DFT-HSE06 run on Cs2Li2HfO4 (C2/m) finished: volume = 19.4 Å³ per atom
optB86b-vdW run on Cs2BaIr (Cmcm) finished: volume = 48.2 Å³ per atom
r²SCAN+U run on Ca2CuTeO6 (No. 14) finished: volume = 11.8 Å³ per atom
DFT-HSE06 run on CsInWO4BrCl (No. 64) finished: volume = 24.3 Å³ per atom
DFT-r2SCAN run on Ta5W4B2 (No. 65) finished: volume = 14.8 Å³ per atom
DFT-r2SCAN run on Li4Cu8GeSi3 (No. 221) finished: volume = 11.8 Å³ per atom
DFT-r2SCAN run on Be2B2O5 (No. 60) finished: volume = 7.1 Å³ per atom
DFT-HSE06 run on ZnTa2O6 (No. 147) finished: volume = 11.7 Å³ per atom [observed: ZnTa2O6 (Pbcn): volume = 11.32 Å³/atom (diffraction)]
DFT-r2SCAN run on ZrCoSb (No. 186) finished: volume = 18.1 Å³ per atom
r²SCAN+U run on CuReO4 (No. 63) finished: volume = 14.0 Å³ per atom
DFT-r2SCAN run on Ba3Pd2 (No. 164) finished: volume = 41.4 Å³ per atom
DFT-r2SCAN run on CaYCu2Sn2 (No. 156) finished: volume = 22.2 Å³ per atom
r²SCAN+rVV10 run on AgScS2 (No. 109) finished: volume = 19.4 Å³ per atom
r²SCAN+rVV10 run on HfNbRe2 (Fm-3m) finished: volume = 16.6 Å³ per atom
DFT-r2SCAN run on pyrite CuS2 finished: volume = 16.1 Å³ per atom [observed: volume = 16.17 Å³/atom (diffraction)]
DFT-r2SCAN run on Hf31C16N16 (No. 160) finished: volume = 12.2 Å³ per atom
DFT-r2SCAN run on Ba4MgSnNb2O12 (No. 166) finished: volume = 13.8 Å³ per atom
DFT-r2SCAN run on AgAl2Si2As5 (P21) finished: volume = 22.4 Å³ per atom
DFT-HSE06 run on Pb2Te7O16 (C2) finished: volume = 19.2 Å³ per atom
HSE06+D3 run on HgZnTe2 (No. 122) finished: volume = 30.3 Å³ per atom
r²SCAN+U run on NiPtRh2O6 (R3) finished: volume = 10.6 Å³ per atom
r²SCAN+U run on Rb2Ni2(SO4)3 langbeinite finished: volume = 12.9 Å³ per atom
r²SCAN+U run on Mg6VO7 (No. 148) finished: volume = 9.4 Å³ per atom
DFT-HSE06 run on Cu2Ti3Nb2O12 (No. 5) finished: volume = 13.5 Å³ per atom
r²SCAN+rVV10 run on Li2RhIr (No. 187) finished: volume = 13.1 Å³ per atom
r²SCAN+rVV10 run on MoTeSe (No. 58) finished: volume = 23.2 Å³ per atom
DFT-r2SCAN run on Na2Sn2O3 (No. 199) finished: volume = 16.5 Å³ per atom
r²SCAN+rVV10 run on Sc2Zn2O (Fd-3m) finished: volume = 18.6 Å³ per atom
DFT-r2SCAN run on ordered inverse spinel Mg2SnO4 (No. 91) finished: volume = 11.5 Å³ per atom
DFT-r2SCAN run on Ti5Ge3 (No. 193) finished: volume = 16.0 Å³ per atom [observed: volume = 16.06 Å³/atom (diffraction)]
r²SCAN+rVV10 run on CsScO(CO3) (No. 189) finished: volume = 14.6 Å³ per atom
DFT-HSE06 run on Ag5Mn4Ga5CrTe15 (Cm) finished: volume = 31.4 Å³ per atom